DFT results

Q: What does PET-OMAD-S (machine-learned potential) give for CoIn3 in P42/mnm (+0.75% biaxial strain in the (001) plane)?
A: The volume is 20.2 Å³ per atom.
In experiments on unstrained CoIn3 (P42/mnm), the volume is 20.68 Å³/atom (diffraction).

Q: What does GGA-PBE give for monoclinic TiSiN2O in Cc?
A: The volume is 14.4 Å³ per atom.

Task: estimate the PBE+U result for tetragonal LuEuAu2In in P42/mnm.
Answer: volume 24.6 Å³ per atom

Task: estimate the MACE-MPA-0 (machine-learned potential) result for Hf3ZrN4 in Cmmm (-1.5% biaxial strain in the (001) plane).
Answer: volume 11.6 Å³ per atom

Task: estimate the PET-OMat-S (machine-learned potential) result for ScInN2 in R-3m (+3% biaxial strain in the (11-20) plane).
Answer: volume 12.8 Å³ per atom

Q: What does MACE-MPA-0 (machine-learned potential) give for tetragonal BaPdNiAs2 in I-4m2 ((110) plane strained biaxially by +1%)?
A: The volume is 21.8 Å³ per atom.

Task: estimate the PET-MAD-S 1.6 (machine-learned potential) result for tetragonal Hf3Zr3TiN7 in I4mm.
Answer: volume 11.6 Å³ per atom

Q: What does PET-OMat-S+D3(BJ) (machine-learned potential) give for rock salt silver(I) bromide in Fm-3m?
A: The volume is 23.5 Å³ per atom.
When AgBr (Fm-3m) is measured, the volume is 24.04 Å³/atom (diffraction).

Q: What does SevenNet-l3i5 (machine-learned potential) give for trigonal Sn2Zn2S3Se in P3m1?
A: The volume is 27.2 Å³ per atom.

Q: What does LDA give for trigonal silicon dioxide (SiO2) in P3121?
A: The volume is 12.3 Å³ per atom.
In the lab, it shows a volume of 12.57 Å³/atom (diffraction).

Q: What does GGA-PBEsol give for tetragonal CdHg3SeTe3 in P4/mmm?
A: The volume is 26.1 Å³ per atom.

Task: estimate the r²SCAN result for Sn3Si in P-4m2 (+0.8% uniaxial strain along [110]).
Answer: volume 31.2 Å³ per atom